Calculations on PbPtS3 [Pnma] with r²SCAN+rVV10 yield a mean atomic volume of 21 Å^3/atom.
With r²SCAN+rVV10, we obtain for Ti2AsF [Pc, No. 7] a mean atomic volume of 15 Å^3/atom.
With r2SCAN meta-GGA, we obtain for ordered CrTe0.5Se0.5 [P-6m2, No. 187] a mean atomic volume of 22 Å^3/atom.
Calculations on InAlO [Cc] (no spin) with r2SCAN meta-GGA yield a mean atomic volume of 17 Å^3/atom.
Calculations on Zn3Sb2P4 [P21/c] with r²SCAN+rVV10 yield a mean atomic volume of 23 Å^3/atom.
With DFT (PBEsol), we obtain for VPd5 [Cmmm, No. 65] a mean atomic volume of 14 Å^3/atom.
Calculations on AlSn2Bi [P-3, No. 147] with r²SCAN+rVV10 yield a mean atomic volume of 31 Å^3/atom.
Calculations on BiSc3O6 [Pc, No. 7] with r²SCAN+rVV10 yield a mean atomic volume of 12 Å^3/atom.
With r2SCAN meta-GGA, we obtain for Au3IrOF4 [P-1] a mean atomic volume of 15 Å^3/atom.
In the lab, SrCO3 (Pnma) shows a volume of 12.76 Å³/atom (diffraction). With r2SCAN meta-GGA, we obtain for strontianite (SrCO3) [Pnma] a mean atomic volume of 13 Å^3/atom.
Calculations on AgAlSnS4 [Imma, No. 74] with r2SCAN meta-GGA yield a mean atomic volume of 21 Å^3/atom.
Calculations on CaZr5C3 [P2/c, No. 13] with r2SCAN meta-GGA yield a mean atomic volume of 19 Å^3/atom.